Simulation summary

## beta-cristobalite O₂Si in I4̄2d, -1% uniaxial strain along [110]
r2SCAN+rVV10 results
computed lowest direct bandgap: 6.593 eV
measured: unstrained O2Si (P42/mnm): optical gap 8.75 eV (single crystal, 290 K, optical absorption threshold)